Computed values

ZrTi$_{4}$Nb$_{3}$N$_{8}$ (No. 160), pressure: 20 GPa
functional: PET-OMAD-S (machine-learned potential)
volume per atom: 9 Å3/atom

NaYSi$_{2}$O$_{6}$ (No. 123), pressure: 4 GPa
functional: PET-OMat-S (machine-learned potential)
compression modulus: 239 GPa

B3 AgBr, +0.5% (001) biaxial strain
functional: GW (G0W0 from PBE)
theoretical energy gap: 2.4 eV
experimental value: unstrained AgBr (Fm-3m): band gap 2.69 eV

InGa$_{4}$As$_{2}$Sb$_{3}$ (No. 160), lattice parameters set to InGa$_{4}$P$_{2}$Sb$_{3}$ values
functional: r2SCAN
remark: doubtful
density of states N(E) averaged over approximately E$_{F}$ ± 0.2 eV: 0.014 states/eV per atom

Mn$_{2}$CoNiSb$_{2}$ (No. 160), pressure: 3 GPa
functional: PBEsol
volume per atom: 16 Å3/atom

Lu2ZnS4 (Fd-3m)
functional: PBE+D3(BJ)
conduction-band effective mass: 0.21 m_e

CoCu (No. 194)
functional: EAM (force field)
volume per atom: 11 Å3/atom

C14 Laves phase TiFe$_{2}$ (No. 194), -1.6% (0001) biaxial strain
functional: LDA
a-axis lattice constant: 4.513 angstrom
lattice constant c: 7.659 angstrom
mass per unit volume: 7.844 g/cm³
average nearest-neighbor distance: 2.375 angstrom
min. Ti–1NN distance: 2.655 angstrom
longest Ti–X distance (X = first-shell neighbor): 2.808 angstrom
experimental value: unstrained TiFe2 (P63/mmc): a = 4.785, c = 7.799 Å (diffraction)

Sb4Se3Te3, sheet, +3% biaxial strain in its plane
functional: LAK
orientationally averaged effective hole mass (harmonic average): 0.804 m_e

LuAgSSe (I41md)
functional: r2SCAN+D3(BJ)
orientationally averaged effective hole mass (harmonic average): 0.525 m_e

PtNiGeSi (No. 99), +3% (010) biaxial strain
functional: PET-OMat-S (machine-learned potential)
energy relative to the unstrained structure: 11.05 meV/atom
average in-plane normal stress (+ tensile, − compressive): 3.845 GPa

GeBi$_{2}$Te$_{4}$, two-dimensional (2D) nanosheet
functional: rev-vdW-DF2
remark: doubtful
conduction band minimum below the vacuum level: 4.5 eV

Sr3Ti2SnO9 (P4/mmm)
functional: TPSS
volume per atom: 13 Å3/atom

Nb2MoVO8 (Pm)
functional: r2SCAN
density of states N(E) averaged over approximately E$_{F}$ ± 0.4 eV: 0.370 states/eV per atom
spin polarization near the Fermi level: 43.58 %
highest spin magnetic moment among all atomic sites: 1.625 μ_B

BiP$_{3}$Se$_{2}$Te$_{4}$ (No. 44), pressure: 6 GPa
functional: TPSS
density of states N(E) averaged over approximately E$_{F}$ ± 0.2 eV: 0.511 states/eV per atom

FeB$_{3}$N$_{4}$ (No. 187), pressure: 1.5 GPa
functional: PBE+D3(BJ)
density of states N(E) averaged over approximately E$_{F}$ ± 0.2 eV: 0.164 states/eV per atom

WSbI (P-6m2)
functional: rev-vdW-DF2
volume per atom: 24 Å3/atom

BiIn2GaO6 (R3)
functional: PBEsol
theoretical lowest direct bandgap: 2.322 eV

ZrGeSi$_{2}$Se$_{8}$ (No. 82)
functional: PBEsol
mass per unit volume: 5.390 g/cm³
average nearest-neighbor distance: 2.384 angstrom
a-axis lattice constant: 6.065 angstrom
lattice constant c: 14.27 angstrom
mean first-shell distance ⟨R⟩ for the Se site: 2.320 angstrom

Nb3Co3GeSi2 (P-6)
functional: MACE-MPA-0 (machine-learned potential)
lowest q = 0 optical phonon frequency ν$_{opt}$ (minus sign if imaginary): 96.11 cm^-1

Be$_{2}$Cd$_{4}$SeTe$_{5}$ (No. 25)
functional: PBEsol
theoretical lowest direct bandgap: 0.948 eV

NbIr (No. 51), lattice parameters set to WIr values
functional: PBE
remark: doubtful
average Fermi velocity: 4.410 10⁵ m/s

MgSiPAs (No. 160)
functional: rev-vdW-DF2
mass per unit volume: 2.895 g/cm³
average nearest-neighbor distance: 2.365 angstrom
a-axis lattice constant: 3.942 angstrom
lattice constant c: 20.24 angstrom
mean first-shell distance ⟨R⟩ for the Mg site: 2.492 angstrom

In$_{3}$GaN$_{3}$As (No. 38), shear strain of +4.5% between the [001] and [100] directions
functional: PBEsol
energy relative to the unstrained structure: 5.787 meV/atom
σ$_{shear}$: 2.420 GPa

HfZrO$_{4}$ (No. 65)
functional: PBE
theoretical lowest direct bandgap: 3.776 eV

Ba$_{2}$ZrTiO$_{6}$ (No. 38), uniaxially strained by +0.5% along [100]
functional: LDA+U
orientationally averaged effective hole mass (harmonic average): 1.341 m_e

Si$_{4}$C$_{3}$Ge (No. 115)
functional: PBEsol
a-axis lattice constant: 3.206 angstrom
lattice constant c: 9.612 angstrom
mass per unit volume: 3.715 g/cm³
average nearest-neighbor distance: 1.958 angstrom

NbVO4 (Cmmm), +0.75% biaxial strain in the (001) plane
functional: PBEsol
remark: not the ground state
total magnetic moment per atom: 0.0 μB per atom

ScIn$_{3}$O$_{6}$ (No. 146)
functional: PBE
conduction-band effective mass: 0.27 m_e

V$_{2}$SSe$_{2}$ (No. 164), pressure: 3 GPa
functional: PBE+D3(BJ)
theoretical energy gap: 0.0 eV

Ga$_{4}$PAs$_{2}$Sb (No. 160)
functional: PET-MAD-S 1.6 (machine-learned potential)
remark: without LO-TO splitting
ω$_{max}$(Γ): 353 cm^-1

MnZn$_{3}$ (No. 65)
functional: PW91
remark: not the ground state
density of states N(E) averaged over approximately E$_{F}$ ± 0.2 eV: 0.603 states/eV per atom
average Fermi velocity: 4.059 10⁵ m/s
spin polarization near the Fermi level: -41.95 %
highest spin magnetic moment among all atomic sites: 2.725 μ_B
experimental value: MnZn3 (α): ordered moment 2.5 μB (for Mn, neutron diffraction)